Calculated properties

crystal & space group & case & theory & result & observed \\
\hline
LaB₃O₆ & C2 & - & DFT (r2SCAN) & net spin moment 0.00 μB/atom & - \\
Ca₂OBr₂ & P2₁/c & - & G0W0 from r²SCAN (with r²SCAN's spin-orbit coupling added) & smallest direct bandgap in single-shot GW (G₀W₀) with spin–orbit effects 6.33 eV; computed direct QP gap minus fundamental QP gap (G_0W_0, SOC included) 0.02 eV & - \\
CuBO₂ & R3̄m & temperature: 600, bands: hse06, doping: 21 & Boltzmann transport with scattering in proportion to the density of states (r²SCAN's bands fitted to HSE06's, with spin-orbit coupling) & thermoelectric power for 10²¹ electrons/cm³ at 600 K assuming a relaxation time inversely proportional to the density of states -60 uV/K; Seebeck coefficient at 600 K and a hole concentration of 10²¹ cm⁻³ with a scattering rate proportional to the density of states 220 uV/K & - \\
chalcopyrite ZnGeAs₂ & - & temperature: 300 & Boltzmann equation in PET-MAD, on a structure that the potential relaxed and DFT didn't & average lattice thermal conductivity at 300 K from the Boltzmann transport equation with a machine-learned potential 21.49 W m-1 K-1; lattice contribution to the thermal conductivity at 300 K, maximum over all directions (Boltzmann transport, machine-learnt potential) 21.54 W m-1 K-1; min. principal κ_L (300 K, BTE, MLIP) 21.47 W m-1 K-1; ratio of maximum to minimum directional lattice thermal conductivity at 300 K from the Boltzmann transport equation with a machine learning interatomic potential 1.00; direction-averaged LTC in the isotopically pure limit at 300 K (MLP-based phonon BTE) 22.34 W m-1 K-1; average phonon linewidth-to-frequency ratio at 300 K from the Boltzmann transport equation with a machine-learned interatomic potential 0.60 % & thermal conductivity 11 W/(m K) (300 K) \\